First-principles data

- paraguanajuatite (bismuth(III) selenide): PBE+D3(BJ) bulk modulus 39 GPa; vs measured: bulk modulus 53 GPa (rhombohedral tetradymite, 300 K, high-pressure powder XRD)
- HfSi₅N₈ [Pm]: SevenNet-l3i5 (machine-learned potential) bulk modulus 199 GPa
- MgCdZn2Te4 [Pm]: PET-OMAD-S+D3(BJ) (machine-learned potential) bulk modulus 47 GPa
- LiBi [P4/mmm]: PET-OMAD-S (machine-learned potential) bulk modulus 38 GPa
- ordered Ga₀.₅Al₀.₅N [R3m], in the InAlN₂ lattice: PBE bulk modulus 81 GPa
- Al₄PAs₂Sb [R3m]: PBEsol bulk modulus 69 GPa
- ordered Hf₀.₅Zr₀.₅O₂ [P4̄m2]: PBEsol bulk modulus 199 GPa
- TaVC2 [P4/mmm], on the lattice of TaNbC2: PET-OMAD-S (machine-learned potential) bulk modulus 206 GPa
- L21 Co₂MnSb: LDA bulk modulus 199 GPa
- ordered Sn₀.₂₅Si₀.₇₅ [P4̄m2], in the GeSi₃ lattice: PBEsol bulk modulus 123 GPa
- Ba₂SnTiO₆ [Fm3̄m], external pressure of 3 GPa: r²SCAN+SOC bulk modulus 183 GPa
- Fe₂CoPt [Pmmm]: PET-OMat-S (machine-learned potential) (remark: doubtful: it relaxed to a cell whose proportions differ from the given one's by over 8%) bulk modulus 185 GPa
- Sc₃GaGe [Pm3̄m]: PET-OMAD-S (machine-learned potential) bulk modulus 64 GPa
- half-Heusler ScPdSb: PET-OMAD-S (machine-learned potential) bulk modulus 101 GPa
- w-BN [P63mc]: PBE bulk modulus 371 GPa; vs measured: bulk modulus 375 GPa (synchrotron powder diffraction in a diamond anvil cell to 66 GPa)
- CrMoO6 [P4/mmm]: PET-OMat-S (machine-learned potential) bulk modulus 115 GPa
- silver arsenide (Ag₃As) [Pm3̄m]: PET-OMAD-S (machine-learned potential) bulk modulus 105 GPa
- CdMgSSe [Pmm2]: PBE bulk modulus 49 GPa
- body-centered cubic niobium: PBE bulk modulus 173 GPa; vs measured: bulk modulus 169 GPa (bcc)
- WMo₂N₃ [Cm]: PET-OMAD-S (machine-learned potential) bulk modulus 355 GPa
- PdCo₃Ge₄ [Pm]: PET-OMat-S (machine-learned potential) bulk modulus 145 GPa
- vacancy-ordered double perovskite rubidium hexachlorozirconate [Fm3̄m]: r2SCAN bulk modulus 15 GPa
- Pt2NiCu3 [Cm]: EAM (force field) bulk modulus 170 GPa
- InAl₅P₆ [Cm]: GFN1-xTB (tight binding) bulk modulus 69 GPa
- SnSi₃C₂Ge₂ [P3m1]: GFN1-xTB (tight binding) bulk modulus 99 GPa
- lithium antimonide (Li₃Sb) [Fm3̄m], in the Li₃Bi lattice: SCAN (remark: doubtful: the result may have an error that comes from the set-up or the analysis) bulk modulus 27 GPa
- ordered Sc₀.₇₅Al₀.₂₅N [Pmmm]: PBEsol bulk modulus 220 GPa
- Cu2HOI [Pnma]: PBEsol bulk modulus 32 GPa
- Ge₃C [P4̄m2]: GFN1-xTB (tight binding) bulk modulus 96 GPa
- Sc₂InAlN₄ [P3m1]: PET-OMat-S (machine-learned potential) bulk modulus 140 GPa
- TiPdS₄ [P2/m], in the HfPdS₄ lattice: rVV10 bulk modulus 25 GPa
- Mg2TiGeO6 [R3]: MACE-MPA-0 (machine-learned potential) bulk modulus 158 GPa